First-principles data

Q: What does BEEF-vdW give for KSbSe2 [P-1, triclinic]?
A: The formation energy is -0.74 eV/atom.

Q: What does HSE06+D3 give for BaCu2GeS4 [P3_121, trigonal]?
A: The computed band gap is 2.58 eV.
In the lab, it shows a band gap of 2.47 eV (powder).

Q: What does DFT-r2SCAN give for inverse spinel diiron nickel tetraoxide [Imma, orthorhombic]?
A: The cohesive energy is 5.19 eV per atom.

Q: What does OFR2 give for galena (lead monosulfide)?
A: The bulk modulus is 62 GPa.
When PbS (Fm-3m) is measured, the bulk modulus is 52.9 GPa.